Calculated properties

## NiPdCoFe (space group P4mm)
HSE06 results
magnetic moment: 1.55 μ_B/atom
measured: Fe0.25Co0.25Ni0.25Pd0.25 (alloy, Fm-3m): saturation moment per atom = 1.478 μB (magnetization isotherm at 50 K)

## In2Ti3, thin film exposing the (10-11) face, slab thickness ca. 8 Å, Miller indices {411} in the underlying cubic lattice, Al substitution at the outermost In positions
r2SCAN results
magnetic moment: 0.65 μ_B/atom